{"formula": "NbCo2Si2", "sg": "I4/mmm, No. 139", "case": "+1.6% (100) biaxial strain", "xc": "HSE06", "density of states within about 0.2 eV of the Fermi level [states/eV per atom]": 0.341, "energy relative to the unstrained cell [meV/atom]": 8.332, "mean in-plane stress, positive in tension [GPa]": 6.464}
{"formula": "zinc-blende BeSe", "sg": "F-43m", "case": "-0.5% biaxial strain in the (001) plane", "xc": "GFN1-xTB (tight binding)", "volume [Å³ per atom]": 16.9}
{"formula": "Al2GaIn3N6", "sg": "P3m1, No. 156", "case": "-2.4% (0001) biaxial strain", "xc": "HSE06", "lowest optical phonon at the zone centre (negative if imaginary) [cm⁻¹]": 53.74}
{"formula": "IrRh3P4S4", "sg": "R3", "xc": "HSE06", "formation energy [eV per atom]": -0.96}
{"formula": "MoTiY2O8", "sg": "I-4, No. 82", "xc": "mBJ", "calculated smallest direct gap [eV]": 3.190}
{"formula": "Al5Nb3", "sg": "Cmmm, No. 65", "xc": "PBEsol", "bulk modulus [GPa]": 142}
{"formula": "PbTa5", "sg": "Cmmm, No. 65", "xc": "HSE06", "formation energy [eV per atom]": 0.08}
{"formula": "β-BeO", "case": "uniaxially strained by +1% along [110]", "xc": "PET-MAD-S 1.6 (machine-learned potential)", "volume [Å³ per atom]": 7.1, "experiment": "unstrained BeO (P42/mnm): volume = 6.97 Å³/atom (diffraction)"}
{"formula": "AlGa3Sb4", "sg": "Amm2, No. 38", "case": "uniaxially strained by -1.2% along [001]", "xc": "r²SCAN", "remark": "without LO-TO splitting", "highest zone-center phonon [cm⁻¹]": 325}
{"formula": "Zn3Al", "sg": "R-3m, No. 166", "case": "(0001) in-plane biaxial strain of +3%, no out-of-plane cell relaxation", "xc": "PBEsol", "lowest optical phonon at the zone centre (negative if imaginary) [cm⁻¹]": 84.13}
{"formula": "TaKO3", "sg": "Pm-3m, No. 221", "case": "applied [001]–[110] shear of +1.2%", "xc": "PET-OMat-S (machine-learned potential)", "lowest optical phonon at the zone centre (negative if imaginary) [cm⁻¹]": -33.50}
{"formula": "AlInZr2C", "sg": "P4/mmm, No. 123", "xc": "PET-OMAD-S (machine-learned potential)", "bulk modulus [GPa]": 131}
{"formula": "NiCuBa2O4", "sg": "C2/m, No. 12", "case": "-3% (001) biaxial strain", "xc": "HSE06", "lattice constant a [Å]": 8.895, "lattice constant b [Å]": 5.655, "lattice constant c [Å]": 4.878, "density [g/cm³]": 6.238, "mean distance to the nearest neighbour [Å]": 2.065, "shortest distance from Cu to its first shell of neighbours [Å]": 1.944}
{"formula": "FeLuBa2O6", "sg": "Fm-3m, No. 225", "xc": "PBEsol", "remark": "not the ground state", "magnetic moment [μB per atom]": 0.30}
{"formula": "LiLuNiSn", "sg": "F-43m", "case": "-1% biaxial strain in the (001) plane", "xc": "SevenNet-l3i5 (machine-learned potential)", "energy relative to the unstrained cell [meV/atom]": 1.229, "mean in-plane stress, positive in tension [GPa]": -1.172}
{"formula": "VAu", "sg": "P21/m", "xc": "HSE06", "remark": "without LO-TO splitting", "highest zone-center phonon [cm⁻¹]": 309}
{"formula": "BiInNa2", "sg": "Cmcm, No. 63", "xc": "HSE06", "calculated band gap [eV]": 0.00}
{"formula": "W5Nb3", "sg": "C2, No. 5", "xc": "PBEsol", "phonon-limited resistivity at 300 K [μΩ cm]": 4.5}
{"formula": "Mg2Cs2PAs", "sg": "P4mm, No. 99", "xc": "PET-MAD-S 1.6 (machine-learned potential)", "remark": "without LO-TO splitting", "highest zone-center phonon [cm⁻¹]": 306}
{"formula": "BiBa2I", "sg": "R-3m, No. 166", "xc": "LDA", "hole mass (harmonic mean over directions) [m_e]": 0.394}
{"formula": "SnPbS3", "sg": "C2/m, No. 12", "case": "cell parameters taken from BaSnS3", "xc": "r²SCAN", "calculated smallest direct gap [eV]": 0.858, "experiment": "unstrained SnPbS3 (orthorhombic, Pnma): band gap = 1.05 eV"}
{"formula": "PdV", "sg": "Pmma, No. 51", "xc": "r²SCAN", "lowest optical phonon at the zone centre (negative if imaginary) [cm⁻¹]": 50.42}
{"formula": "GaPtTa", "sg": "P6_3/mmc, No. 194", "xc": "HSE06", "formation energy [eV per atom]": -0.65}
{"formula": "HfTa2B6", "sg": "P6/mmm, No. 191", "case": "cell parameters taken from Ta2NbB6", "xc": "WC", "density of states within about 0.2 eV of the Fermi level [states/eV per atom]": 0.243}